vdW-DF-cx run on potassium tungstate in C2/m finished: atomic volume = 18.4 Å³/atom [measured: volume 18.36 Å³/atom (diffraction)]
BEEF-vdW run on Cs2Cd3Te4 in Ibam finished: atomic volume = 41.7 Å³/atom [measured: volume 37.08 Å³/atom (diffraction)]